DFT results

Compound	Space group	Method	Volume [Å³/atom]	experiment
Ti2Ta	P-1	DFT (r2SCAN)	17.6	-
Hg3TeO6	Ia-3	DFT (r2SCAN)	15.7	volume = 14.97 Å³/atom (diffraction)